Calculated properties

Compound, Space group, System, measured, Functional, Remark, Calculated band gap [eV]
hexagonal CaLiAs, P-62m, -, -, HSE06 hybrid DFT, -, 1.99
zinc-blende AlP, F-43m, -, "band gap 2.5 eV (4 K, excitonic edge of the indirect gap)", r²SCAN+D3(BJ), -, 1.92
wurtzite ZnS, P6₃mc, -3% uniaxial strain parallel to [1-100], "unstrained ZnS (2H, P63mc): band gap 3.91 eV (2 K, gap at Gamma)", HSE06@PBE, -, 3.13
trigonal MgZnSSe, P3m1, "(0001) biaxial strain, ε = +1%", -, r2SCAN meta-GGA, -, 2.29
trigonal NbMoCN, P3m1, "(0001) biaxial strain, ε = +1.2%", -, WC, -, 0.00
Na2ZnGeO4, Pmm2, -, -, r²SCAN0, -, 2.42
LiInO2, I41/amd, +1.5% biaxial strain in the (001) plane, "LiInO2 (I41/amd): optical gap 4.0 eV (from a Tauc plot, at an unstated temperature, by diffuse reflectance, on a powder)", HSE06@PBE, -, 3.34
trigonal Zn₂PCl, P3m1, -, -, HSEsol, -, 0.30
Mg3Li2Au, P-3m1, +1.5% biaxial strain in the (10-10) plane, -, GGA-PBE, -, 0.00
hexagonal NbW₃S₈, P-6m2, under an applied pressure of 1.5 GPa, -, optB88-vdW, -, 0.00
chalcopyrite CuInSe2, I-42d, +4.5% uniaxial strain along [110], unstrained CuInSe2 (I-42d): band gap 1.01 eV, GGA-PBE, doubtful: the gap is so narrow that the bands may be crossed or inverted, 0.03
rhombohedral BaCdOS, R3m, constrained to the BaSrOS lattice, -, GGA-PBE, -, 1.44
cubic CsKSnCl₆, F-43m, -1.6% uniaxial strain parallel to [001], -, HSE06@PBE, -, 3.82
trigonal Ga₄TeSe₂S, P3m1, -0.5% uniaxial strain parallel to [11-20], -, PBE0@PBE, -, 1.67
tetragonal Sn₂STe, P4/mmm, under an applied pressure of 2 GPa, -, RPBE, -, 0.00
tetragonal LiBO₂, I-42d, -0.5% uniaxial strain parallel to [001], unstrained LiBO2 (P21/c): optical gap 7.56 eV (vacuum-UV transmission cutoff), GGA-PBEsol, -, 7.15
orthorhombic BC₂P, P222₁, -, -, GW (G0W0 from PBE), -, 1.54
rhombohedral ZrTa₂Nb₂N₅, R3m, -, -, GGA-PBE, -, 0.00
tetragonal HfTiO₄, I-4m2, "[110], [001] shear strain component = +0.75%", "HfTiO4 (orthorhombic, Pbcn): optical gap 3.42 eV (film, annealed, indirect allowed transition, XPS Hf:Ti 0.38:0.62, optical absorption)", GGA-PBE, "doubtful: the cells may differ in a second way, such as a distortion that only some of them made, so their differences needn't come from the stated change", 2.51
tetragonal MoGeSi, I4mm, "(001) biaxial strain, ε = -1.5%", -, r²SCAN+rVV10, -, 0.00
rhombohedral In₂GaAlP₄, R3m, under an applied pressure of 3 GPa, "Al0.25Ga0.25In0.5P (alloy, F-43m) at ambient pressure: band gap 2.25 eV (disordered alloy, at direct-indirect crossover composition)", DFT-LDA, -, 0.79
tetragonal CdSnTe₂, P4mm, -, -, HSE06 hybrid DFT, -, 0.00
trigonal TaCrSiC, P-3m1, under an applied pressure of 15 GPa, -, AM05, -, 0.00
hexagonal In₂AlB₃N₆, P-6, -, -, rev-vdW-DF2, -, 2.02